DFT results

hexagonal ZrLiSi (P-6m2) | HSE06 | electronic DOS in a window of about ±0.2 eV centered on the Fermi energy: 0.428 states/eV per atom | average Fermi velocity: 3.671 10⁵ m/s | Voigt–Reuss–Hill shear modulus: 82.25 GPa | Young's modulus E in the Hill approximation: 196.4 GPa | c11: 212.4 GPa | c12: 37.56 GPa
rhombohedral MgScCu3Ag (R3m) | PET-OMAD-S (machine-learned potential) | lowest zone-centre optic mode frequency (negative when imaginary): 78.36 1/cm
rhombohedral LiAu2BiCl6 (R-3) | PBEsol (remark: without LO-TO splitting) | highest Γ-point phonon frequency: 255 1/cm
triclinic CsTlCu2Br3Cl (P1) | HSE06 | calculated smallest direct gap: 3.991 eV
Heusler TiFe2Sn (Fm-3m) | r²SCAN | average volume per atom: 13.4 A^3/atom; vs experiment: volume 14.01 Å³/atom (diffraction)
orthorhombic TaZrV2N4 (Pmm2) | HSE06 | calculated energy gap: 0.00 eV
tetragonal MnAl2 (P4/mmm), on the lattice of MnGa2 | PBEsol | lowest zone-centre optic mode frequency (negative when imaginary): 218.7 1/cm
cubic Cr3Ir (Pm-3n) | r²SCAN-L | electronic DOS in a window of about ±0.2 eV centered on the Fermi energy: 1.501 states/eV per atom